Calculated properties

| Compound | Symmetry | Case | Theory | Result | measured |
|---|---|---|---|---|---|
| Ga2AlN2P | P3m1 | - | OFR2 | formation energy from the elements -0.57 eV atom⁻¹ | - |
| ordered CuGaSe1.5S0.5 | C2, monoclinic | under 4 GPa | GGA-PBEsol | computed minimum direct energy gap 0.513 eV | CuGaSe1.5S0.5 (alloy, I-42d) at ambient pressure: optical gap 1.67 eV (absorption) |
| SrCaSb2N2 | Pm | - | HSE | atomic volume 22.4 Å³/atom | - |
| Rb2HgTe | Fm-3m, cubic | - | DSH | computed VBM–CBM gap 2.92 eV | - |
| AgCuGa2 | Pmm2, orthorhombic | - | r2SCAN+rVV10 | formation energy from the elements 0.07 eV atom⁻¹ | - |
| K2PdF6 | P-3m1 | - | r2SCAN+D3(BJ) | atomic volume 14.2 Å³/atom | volume 14.68 Å³/atom (diffraction) |
| SrLiSb | P-6m2, hexagonal | cell parameters taken from SrLiBi | PET-OMat-S (machine-learned potential) | lowest zone-centre optic mode frequency (negative when imaginary) 65.35 cm-1 | - |
| ScHf4Ti | Amm2 | -1.2% biaxial strain in the (100) plane | r²SCAN | lowest zone-centre optic mode frequency (negative when imaginary) 92.81 cm-1 | - |